Computed values

Compound & Symmetry & System & experiment & Functional & Remark & Result \\
\hline
V₂MnFe(110) slab & P4/mmm & 8.0 Å thick film & - & r²SCAN & doubtful & surface energy 3.98 J/m2 \\
Y₂Sc₂InN₅ & I4/mmm & - & - & PET-OMat-S (machine-learned potential) & - & elastic constant C44 113.9 GPa; Poisson's ratio (Hill average) 0.221 \\
γ-CaSO₄ & P6₂22 & neutral S interstitial, 36-atom supercell, referenced to the pure elements & - & PET-OMat-S (machine-learned potential) & - & formation energy 2.51 eV \\
CoNiSi₂(010) slab & Pmc2₁ & 11.5 Å thick film & - & r²SCAN & - & density of states within about 0.2 eV of the Fermi level 0.443 states/eV per atom \\
Ba₂IrO₄ & I4/mmm & P on the O site (next to 1 Ir), 1 of 20 replaced & - & r²SCAN & - & density of states within about 0.4 eV of the Fermi level 0.513 states/eV per atom \\
InGa₂P₃(010) slab & Imm2 & 17.7 Å thick film & - & r²SCAN & - & electron affinity 4.41 eV \\
SnSi₂Ge₃ & F222 & - & - & GGA-PBE & - & lattice constant a 5.779 Å; lattice constant b 5.782 Å; lattice constant c 17.48 Å; density 4.466 g/cm³; mean distance to the nearest neighbour 2.481 Å; mean distance from Sn to its 4 nearest neighbours 2.626 Å \\
Hf₂ZrSe₄Te₂ & C2/m & - & - & PBE+D3(BJ) & - & calculated band gap 0.00 eV \\
Ta₂WMoN₄ & P6̄m2 & - & - & LDA & - & density of states within about 0.4 eV of the Fermi level 0.317 states/eV per atom \\
GaN & R-3m & (11-20) surface, 6.3 Å film & - & LDA & doubtful: it includes the strain energy of another functional's geometry & surface energy 1.86 J/m2 \\
YScTa2O8 & P2 & W substituting for Ta (site 1 of 2), 1 in 4 & - & optB88-vdW & - & net spin moment of the cell 1 μB; largest spin moment on one atom 0.644 μB \\
In3Ga2As5 & Cm & (11-20) surface, 8.4 Å film & - & r²SCAN & - & mean distance to the nearest neighbour 2.514 Å; distance between the film's outermost nuclei 7.122 Å; shortest distance between two atoms 2.427 Å \\
WMo(001) slab & Imma & 17.8 Å thick film & - & GGA-PBEsol & - & surface energy 3.34 J/m2 \\
NiSi(010) slab & Pmmn & 14.6 Å thick film & NiSi (Pnma): work function = 4.82 eV & GGA-PBEsol & - & work function 4.91 eV \\
SiCO4 & C2221 & (110) surface, 13.5 Å film & - & HSE & - & electron affinity 4.95 eV \\
GeSe & - & sheet & - & GGA-PBE & - & calculated band gap 1.17 eV \\
Sc₂AlGaO₆ & R3 & - & - & r²SCAN & doubtful: it includes the strain energy of another functional's geometry & formation energy -3.21 eV/atom \\
Ga₂SeS & R3m & sheet, layer count 2 & - & GGA-PBE & doubtful & electron effective mass 0.18 m_e \\
In₃NAs₂(112̄0) slab & P3m1 & 8.1 Å thick film & - & GGA-PBEsol & - & surface energy 0.34 J/m2 \\
hexagonal ZnS(112̄0) slab & - & 7.7 Å thick film & ZnS (phase not stated): ionisation energy = 7.5 eV (photothreshold) & LDA & - & ionization potential 6.44 eV \\
fcc Ac(110) slab & - & 11.7 Å thick film & - & LDA & doubtful & density of states within about 0.2 eV of the Fermi level 1.772 states/eV per atom \\
L21-TiNi₂Al & - & neutral vacancy on the Ni sublattice, 32-atom supercell, referenced to the pure elements & - & GGA-PBEsol & doubtful: it includes the strain energy of another functional's geometry & formation energy 1.64 eV \\
Al₄Sb₃P & P4̄2m & neutral P-on-Al antisite defect, 32-atom supercell at -1% equibiaxial strain parallel to (001), pure elements as reservoirs & - & PET-OMat-S (machine-learned potential) & - & formation energy 1.70 eV \\
1T-PtSe2 & P-3m1 & - & - & LDA (VWN) & - & density of states within about 0.2 eV of the Fermi level 0.249 states/eV per atom \\
PbMnCl₂I₂ & P2/m & sheet, 1L & - & PBE+D3(BJ) & - & formation energy -0.94 eV/atom \\
LaRu₂Al₂B & P4/mmm & C on the B site, 25% C substitution & - & GGA-PBEsol & - & density of states within about 0.4 eV of the Fermi level 0.396 states/eV per atom \\
MgZnTi2O6 & R3 & - & - & vdW-DF-cx & doubtful: it includes the strain energy of another functional's geometry & energy of mixing from ZnTiO3 and MgTiO3 in the R-3 structure -2.573 meV/atom \\
Li₄SrN₂ & I4₁/amd & - & - & vdW-DF-cx & doubtful: it includes the strain energy of another functional's geometry & formation energy -0.51 eV/atom \\
Al₂AsP & Cm & - & - & r²SCAN & doubtful: it includes the strain energy of another functional's geometry & energy of mixing from AlAs and AlP in the P63mc structure 6.987 meV/atom \\
AuAlV₂O₇ & C2 & W on the vanadium site, 1 of 6 replaced & - & GGA-PBEsol & - & net spin moment of the cell 1 μB; largest spin moment on one atom 0.257 μB \\
Cs₄LiAgV₂O₈ & Cm & - & - & r2SCAN+rVV10 & - & calculated band gap 3.40 eV \\
cubic Laves phase HfFe₂ & - & - & a = 7.02 Å & GGA-PBE & - & lattice constant a 6.992 Å \\